With HSE06@PBE, we obtain for orthorhombic magnesium germanium nitride (Pna2_1) a calculated bandgap energy of 4.09 eV. In the lab, MgGeN2 (Pna21) shows a band gap of 4.28 eV (film, optical transmittance).

Calculations on CoRu3Si4 (Pm) (at 8 GPa) with r2SCAN yield a net magnetization of 0.11 μ_B/atom.

Calculations on ordered Ta0.5Nb0.5C (R-3m) ((0001) in-plane biaxial strain of +2.4%) with PBE yield a density of states within about 0.2 eV of the Fermi energy of 0.362 states/eV per atom, a mean carrier speed at the Fermi energy of 7.040 10⁵ m/s, a strain-induced change in total energy of 22.99 meV per atom and an average in-plane stress (σ_xx + σ_yy)/2 (tensile > 0) of 13.28 GPa.

With PET-OMat-S (machine-learned potential), we obtain for AuCuSn2 (R3) a cell volume per atom of 21.7 Å3/atom.

Calculations on ordered Ga0.5Al0.5As (P4/mmm) with LDA yield a calculated bandgap energy of 0.00 eV.

Calculations on lithium metagermanate (Cmc2_1) ((010) in-plane biaxial strain of -0.5%) with PBE yield a calculated minimum direct energy gap of 3.725 eV. Experimentally, unstrained Li2GeO3 (Cmc21) has an optical gap of 6.0 eV.

Calculations on a sheet of SrBiSe2F (on the lattice of SrBiS2F) with HSE06@PBE yield a conduction band minimum below the vacuum level of 4.06 eV.

With PBE+U, we obtain for NaCaMnF6 (C2/c) a maximum site-projected spin moment of 3.820 μ_B.

With Stillinger-Weber (force field), we obtain for zinc-blende cadmium telluride (F-43m) (-4.5% [111] uniaxial strain) a lowest optical-branch frequency at the BZ center (negative for an imaginary mode) of 171.0 cm^-1.

With r2SCAN, we obtain for 4H hexagonal elemental silver a density of states within about 0.2 eV of the Fermi energy of 0.260 states/eV per atom and a mean carrier speed at the Fermi energy of 14.28 10⁵ m/s.

With PET-OMat-S (machine-learned potential), we obtain for Ta2W3CN4 (P-6m2) a VRH shear modulus G of 146.7 GPa, an isotropic Young's modulus in the Voigt–Reuss–Hill (VRH) scheme of 384.1 GPa, a second-order elastic constant C11 of 579.6 GPa, a second-order elastic constant C12 of 188.1 GPa, a second-order elastic constant C13 of 222.2 GPa and a second-order elastic constant C33 of 596.0 GPa.

Calculations on ordered Si0.5Ge0.5 (R-3m) with PBE yield an electron band mass of 0.27 m0.